First-principles data

We ran CHGNet 0.3.0 (machine-learned potential) on SrMnSn (space group P4/nmm) (at 1 GPa) and found that its atomic volume is 27.3 Å³/atom. In experiments on SrMnSn (P4/nmm) at ambient pressure, the volume is 28.01 Å³/atom (diffraction). We ran r²SCAN+D3(BJ) on trigonal ordered GaSe0.75S0.25 (space group P3m1, No. 156) and found that its atomic volume is 23.7 Å³/atom. We ran HSE06 on hexagonal LiICl2 (space group P63/mmc, No. 194) (at 0.5 GPa) and found that its atomic volume is 26.8 Å³/atom. We ran r²SCAN on monoclinic Ta2TiWN2 (space group P21/m, No. 11) and found that its atomic volume is 12.5 Å³/atom. When Ba2Lu2O5 (space group P4/mmm) is calculated with WC, the atomic volume is 16.9 Å³/atom. We ran r²SCAN on AgAuSrO2 (space group C2/c) and found that its atomic volume is 17.7 Å³/atom. We ran PET-MAD-S 1.6 (machine-learned potential) on ZnAg (space group Fd-3m) and found that its atomic volume is 15.8 Å³/atom. In experiments on ZnAg (Pm-3m), the volume is 15.72 Å³/atom (diffraction). We ran r²SCAN on tetragonal Ca2IrNi3P4 (space group P-4m2, No. 115) and found that its atomic volume is 14.7 Å³/atom. When monoclinic CuAl6 (space group C2/m, No. 12) is calculated with PBEsol, the atomic volume is 15.4 Å³/atom. We ran PET-OMat-S (machine-learned potential) on Y2Sc3GaN6 (space group P4mm) (at 5 GPa) and found that its atomic volume is 12.2 Å³/atom. When rhombohedral Y5Ti3N8 (space group R-3m, No. 166) (C2/m order with 50% unlike pairs) is calculated with r²SCAN, the atomic volume is 12.4 Å³/atom. We ran PBEsol on orthorhombic BaCuO2 (space group Cmmm, No. 65) (+0.8% uniaxial strain along [010]) and found that its atomic volume is 14.9 Å³/atom. We ran rev-vdW-DF2 on trigonal Re2Sn3Te10 (space group P-3m1, No. 164) and found that its atomic volume is 29.0 Å³/atom. We ran r²SCAN+D3(BJ) on triclinic C10H4N2S2 (space group P-1, No. 2) and found that its atomic volume is 12.3 Å³/atom. Experiment gives it a volume of 12.78 Å³/atom (173 K, diffraction). We ran PBEsol on orthorhombic NaCa2BiO5 (space group Immm, No. 71) and found that its atomic volume is 15.1 Å³/atom. When rhombohedral Mg2ScPd9 (space group R-3m, No. 166) is calculated with PBEsol, the atomic volume is 16.6 Å³/atom. We ran PET-OMat-S (machine-learned potential) on orthorhombic Fe5PdNi6 (space group Cmmm, No. 65) and found that its atomic volume is 11.6 Å³/atom. When tetragonal Cd4Sb2Se (space group I4/mmm, No. 139) is calculated with r²SCAN+D3(BJ)-ATM+SOC, the atomic volume is 29.1 Å³/atom. When cubic BeCu3S4 (space group P-43m, No. 215) is calculated with PBEsol, the atomic volume is 16.1 Å³/atom. When hexagonal Fe3Cu (space group P63/mmc, No. 194) is calculated with r²SCAN+rVV10 (remark: doubtful), the atomic volume is 11.8 Å³/atom. When monoclinic Hf2ZrSnS8 (space group P2/m, No. 10) is calculated with SevenNet-l3i5+D3(BJ) (machine-learned potential), the atomic volume is 22.0 Å³/atom. We ran r²SCAN+D3(BJ) on C7H5N (space group Pc) and found that its atomic volume is 10.1 Å³/atom. In experiments on C7H5N (Pc), the volume is 10.72 Å³/atom (135 K, diffraction). We ran PBEsol on Co4Pt6Ni2CuAu3 (space group P1) and found that its atomic volume is 13.6 Å³/atom. When tetragonal Ca2BiI (space group P4/mmm, No. 123) (P2/m order with 67% unlike pairs) is calculated with PBEsol, the atomic volume is 32.9 Å³/atom.